First-principles data

Ca6CuAu2Bi3 in Immm by r2SCAN meta-GGA → density 6.796 g/cm³, mean distance to the nearest neighbour 3.247 Å, lattice constant a 5.339 Å, lattice constant b 7.560 Å, lattice constant c 16.04 Å, mean distance from Au to its 8 nearest neighbours 3.268 Å
Mg2SiO4 in Cmc2_1, external pressure of 5 GPa by MS1 → volume 8.5 Å³ per atom [measured: Mg2SiO4 (Pnma) at ambient pressure: volume 10.34 Å³/atom (296 K, diffraction)]